{"formula": "Ga4 Ge1 Sb2 Se1", "sg": "I-42m, No. 121", "case": "S_Sb center, site fraction 1/10", "xc": "BLYP", "remark": "doubtful: it includes the strain energy of another functional's geometry", "substitution energy [eV]": -0.78}
{"formula": "ZnAlPS", "case": "(11-20) film, about 13 Å thick (on the ordered crystal's own axes), with Sb for the outermost P", "xc": "HSE06", "electron affinity [eV]": 3.74}
{"formula": "La1 Pt8 Sr3", "sg": "Cm, No. 8", "xc": "BEEF-vdW", "density of states within about 0.4 eV of the Fermi level [states/eV per atom]": 0.589}
{"formula": "magnesium telluride", "sg": "P42/mnm, No. 136", "xc": "LDA", "calculated widest gap near the Fermi level [eV]": 2.196, "calculated gap between filled and empty levels [eV]": 2.196, "experiment": "MgTe (F-43m): band gap = 3.6 eV"}
{"formula": "Sc5Sb4Te", "sg": "I4/m", "case": "(001) surface, 8.7 Å film", "xc": "PBEsol", "surface energy [J/m²]": 0.61}
{"formula": "IrSn", "sg": "P-3m1", "case": "Sb substituting for Sn, 1 in 18", "xc": "PET-OMAD-S (machine-learned potential)", "substitution energy [eV]": -0.08}
{"formula": "potassium dititanate", "sg": "C2/m, No. 12", "case": "(010) face, 7.5 Å thick", "xc": "r²SCAN", "surface energy [J/m²]": 0.62}
{"formula": "Al6 Au1 Pd5", "sg": "P2/m, No. 10", "case": "neutral Au_Pd center (site 2 of 3), 24-atom simulation cell", "xc": "r²SCAN", "density of states within about 0.4 eV of the Fermi level [states/eV per atom]": 0.236}
{"formula": "Ag3 Hf2 Ni1", "sg": "P4mm, No. 99", "case": "(110) face, 4.8 Å thick", "xc": "PET-OMat-S (machine-learned potential)", "surface energy [J/m²]": 1.25}
{"formula": "Pb2SnS3", "sg": "Imm2", "case": "(010) surface, 8.8 Å film", "xc": "HSE06", "surface energy [J/m²]": 0.22}
{"formula": "RbAu3Si", "sg": "R3", "case": "Ge substituting for Si, 1 in 7", "xc": "HSE06", "substitution energy [eV]": 0.11}
{"formula": "ordered Cs0.5Rb0.5BrF6", "sg": "R-3m, No. 166", "xc": "r²SCAN", "calculated band gap [eV]": 4.23}
{"formula": "ordered CaSe0.25Te0.75", "sg": "Cmmm, No. 65", "case": "P_Te center (site 2 of 2), dopant: P, 8.33%", "xc": "r²SCAN", "lattice constant a [Å]": 8.818, "lattice constant b [Å]": 12.48, "lattice constant c [Å]": 4.407, "mean distance from the doped site to its 6 nearest neighbours [Å]": 2.934, "change in volume per atom [%]": -1.788}
{"formula": "Ba3 O1 Si1", "sg": "Imma, No. 74", "xc": "HSE06", "calculated widest gap near the Fermi level [eV]": 0.369, "calculated gap between filled and empty levels [eV]": 0.369, "experiment": "Ba3 O1 Si1 (orthorhombic inverse perovskite, Pnma): band gap = 0.62 eV (ceramic, 300 K, diffuse reflectance)"}
{"formula": "ordered Cd0.2Zn0.8O", "sg": "I-4, No. 82", "xc": "r²SCAN", "onset of strong absorption (10 per μm) [eV]": 2.599, "reflectance at 589 nm [%]": 13.00, "refractive index at 589 nm": 2.044, "refractive index at 193 nm": 1.970, "extinction coefficient at 193 nm": 0.500}
{"formula": "orthorhombic silicon diphosphide", "sg": "Pnma, No. 62", "case": "2D slab, layer number N = 1", "xc": "HSE06+D3(BJ)", "calculated smallest direct gap [eV]": 2.219, "hole mass (harmonic mean over directions) [m_e]": 1.274, "experiment": "bulk SiP2 (orthorhombic layered, Pnma): smallest direct gap = 2.26 eV (polarisation-resolved reflectance contrast)"}
{"formula": "PtCu2Al2", "sg": "P3m1", "case": "(11-20) surface, 6.1 Å film", "xc": "HSE06", "work function [eV]": 4.60}
{"formula": "As2 Ba1 Ir1", "case": "(001) surface slab, ~11 Å thick, indexed on the ordered crystal's axes, outermost Ir replaced by Ru", "xc": "SG4", "density of states within about 0.2 eV of the Fermi level [states/eV per atom]": 0.449}
{"formula": "Mg5 O6 V1", "sg": "C2/m, No. 12", "case": "neutral v_Mg center (site 1 of 3), 36-atom simulation cell", "xc": "r²SCAN", "mean outward shift of the defect site's first shell of neighbours [Å]": 0.148, "largest shift of a host atom [Å]": 0.197}
{"formula": "AuCoS2", "sg": "P2/c", "xc": "r²SCAN", "shortest distance between two atoms [Å]": 2.221}
{"formula": "VNCl4", "sg": "P-1", "case": "neutral N interstitial, 36-atom cell, from the pure elements", "xc": "optB88-vdW", "remark": "doubtful: it includes the strain energy of another functional's geometry", "formation energy [eV]": 0.86}
{"formula": "NbAs", "sg": "I41md", "case": "Mn substituting for As, 1 in 18", "xc": "PBEsol", "remark": "doubtful: the moment doesn't fit the electron count, so bands are partly filled on this k-mesh", "net spin moment of the cell [μB]": 2.888, "largest spin moment on one atom [μB]": 2.721}
{"formula": "keatite (silica)", "sg": "P43212, No. 96", "case": "Ag_Si center (site 1 of 2), site fraction 1/12", "xc": "HISS", "calculated widest gap near the Fermi level [eV]": 4.196, "calculated gap between filled and empty levels [eV]": 2.214, "net spin moment of the cell [μB]": 1, "largest spin moment on one atom [μB]": 0.383, "experiment": "undoped SiO2 (phase not stated): band gap = 8.8 eV (approximate value)"}
{"formula": "face-centered cubic iridium", "case": "Ta_Ir center, site fraction 1/27", "xc": "HSE06", "substitution energy [eV]": -3.17}
{"formula": "Ge2 Si4 Ta1 Ti2", "sg": "C2, No. 5", "xc": "PBEsol", "longitudinal speed of sound in a polycrystal [km/s]": 7.010, "transverse speed of sound in a polycrystal [km/s]": 4.392, "elastic Debye temperature [K]": 590.7}
{"formula": "Cu2 Sn1 Sr1", "sg": "R-3m, No. 166", "xc": "PET-MAD-S 1.6 (machine-learned potential)", "elastic constant C44 [GPa]": 15.67, "Poisson's ratio (Hill average)": 0.298, "longitudinal speed of sound in a polycrystal [km/s]": 3.910, "transverse speed of sound in a polycrystal [km/s]": 2.098, "elastic Debye temperature [K]": 245.6}
{"formula": "molybdenum trioxide-II", "xc": "r2SCANh", "calculated widest gap near the Fermi level [eV]": 3.092, "calculated gap between filled and empty levels [eV]": 3.092, "experiment": "MoO3 (orthorhombic alpha-MoO3, Pnma): band gap = 3.2 eV"}
{"formula": "barium thiosilicate", "sg": "Ama2, No. 40", "xc": "TASK", "calculated band gap [eV]": 4.71}
{"formula": "Ag1 Zn2 Zr1", "sg": "Fm-3m, No. 225", "case": "(110) face, 11.3 Å thick", "xc": "LDA (VWN)", "remark": "doubtful: it includes the strain energy of another functional's geometry", "surface energy [J/m²]": 1.68}
{"formula": "B1 Cr1 W1", "sg": "Pnma, No. 62", "xc": "HSE06", "density of states within about 0.4 eV of the Fermi level [states/eV per atom]": 0.448}
{"formula": "β-molybdenum digermanide", "sg": "I4/mmm, No. 139", "case": "(100) face, 6.6 Å thick", "xc": "PBEsol", "density of states within about 0.2 eV of the Fermi level [states/eV per atom]": 0.771}
{"formula": "Cd2 Pb1 Te3", "sg": "Pmn21, No. 31", "xc": "HISS", "calculated widest gap near the Fermi level [eV]": 1.964, "calculated gap between filled and empty levels [eV]": 1.964}